Formula, Space group, expt., Functional, Volume [Å3/atom]
Sr2NpZrS6, P21/c, -, r2SCAN+rVV10, 24.7
Li2CeF6, P-31m, -, r2SCAN, 11.9
C2H8AsNO3, P21, "volume = 9.12 Å³/atom (100 K, diffraction)", r2SCAN+rVV10, 8.8
intermetallic LaPt, "Cmcm, No. 63", -, r2SCAN, 25.3
intermetallic SrLa2Ag2, "Cmcm, No. 63", -, r2SCAN, 30.6
lithium calcium copper nitride LiCa2CuN2, "P42/mnm, No. 136", -, r2SCAN, 15.2
magnesium iridium boride Mg10Ir19B16, "I-43m, No. 217", -, r2SCAN, 13.1
RbTb(SeO4)2, P-3, -, r2SCAN, 17.9